First-principles data

[TM] cubic perovskite BaO3Zr, -1% biaxial strain in the (110) plane: mean electron effective mass = 0.50 electron masses
[HSE] BaZrSn2O7 (C2) (remark: doubtful: two programs disagree under PBEsol): hole mass (harmonic mean over directions) = 1.988 m_e
[LDA] CoPd2Re (I4/mmm, tetragonal): lowest optical phonon at the zone centre (negative if imaginary) = 44.26 cm⁻¹
[r²SCAN] BaAu3Ge (I4mm): lattice constant a = 4.808 Å, lattice constant c = 10.14 Å, density = 11.34 g/cm³, mean distance to the nearest neighbour = 2.736 Å
[r²SCAN] YFe2Sn2 (I4/mmm), on the lattice of YPd2Sn2: net magnetic moment = 1.1 μB per atom
[GGA-PBEsol] C6Ti5V (C2/m, monoclinic), +1.5% biaxial strain in the (100) plane: density of states within about 0.4 eV of the Fermi level = 0.266 states/eV per atom, energy relative to the unstrained cell = 7.632 meV/atom, mean in-plane stress, positive in tension = 8.381 GPa
[GGA-PBEsol] OSY2Zr6 (Fm-3m, cubic), on the lattice of Sc2Zr6SO: density of states within about 0.2 eV of the Fermi level = 0.723 states/eV per atom
[PET-OMAD-S (machine-learned potential)] PtRu (P4/mmm, tetragonal), +3.38% shear strain between [001] and [100]: lowest optical phonon at the zone centre (negative if imaginary) = 152.5 cm⁻¹
[MACE-MPA-0 (machine-learned potential)] Ca2N3PSnTi (Pm, monoclinic): lowest optical phonon at the zone centre (negative if imaginary) = 109.0 cm⁻¹
[LDA] RuCo3NiAg3 (P1), P1 order with 40% unlike pairs: net magnetic moment = 0.7 μB per atom
[LAK] OSc2Y2 (P4/mmm, tetragonal) (remark: doubtful: it includes the strain energy of another functional's geometry): formation energy = -1.2 eV per atom
[optPBE-vdW] L12 Pd3Ti (Pm-3m, cubic), -1% biaxial strain in the (111) plane: volume = 15 Å³ per atom [experiment: unstrained Pd3Ti (Pm-3m): volume = 13.94 Å³/atom (diffraction)]
[r²SCAN] Ag2GeS2Se2Sr (P1, triclinic), P1 order with 56% unlike pairs: hole mass (harmonic mean over directions) = 0.393 m_e, energy relative to the C2 order = -0.028 meV/atom
[HSE] BaK2Se4Si (I-42m, tetragonal): formation energy = -1.3 eV per atom
[vdW-DF3-opt1] InSeBr (P21/m): energy relative to the P63mc structure = 5.93 meV/atom
[GGA-PBEsol] As7Ga6In (R3m, rhombohedral), -1.6% biaxial strain in the (0001) plane: volume = 23 Å³ per atom
[rev-vdW-DF2] ordered In0.25Al0.75P0.75Sb0.25 (Pmm2, orthorhombic) (remark: doubtful): hole mass (harmonic mean over directions) = 0.247 m_e
[GGA-PBEsol] Ru3Al2B2 (Cmmm): theoretical band gap = 0.0 eV
[GGA-PBEsol] CoHfSi2Zr (I-4m2, tetragonal): lattice constant a = 3.803 Å, lattice constant c = 11.20 Å, density = 7.888 g/cm³, mean distance to the nearest neighbour = 2.508 Å
[HSE] cubic NaNbO3: theoretical smallest direct gap = 3.817 eV [experiment: NaNbO3 (Pbcm): smallest direct gap = 4.45 eV (295 K, spectroscopic ellipsometry)]
[rVV10] C6H8P8S8 (C2/m), at 3 GPa: density of states within about 0.4 eV of the Fermi level = 0.185 states/eV per atom
[r²SCAN50] C26H10N4 (P-1, triclinic), at 4 GPa (remark: doubtful: the k-mesh, or the interpolation on it, may be too coarse): theoretical band gap = 2.3 eV
[HSE] KS2Sm (R-3m, rhombohedral): net magnetic moment = 1.2 μB per atom
[PET-OMAD-S (machine-learned potential)] Cd3SeTe2 (C222, orthorhombic): bulk modulus = 49 GPa